formula  symmetry  functional  vibrationally corrected r²SCAN volume at 300 K [Å³/atom]  expt.
LiSn3  F-43m  r²SCAN, at 300 K with vibrations  29.41  -
filled skutterudite LaFe4P12  -  r²SCAN, at 300 K with vibrations  14.11  volume = 14.13 Å³/atom (diffraction)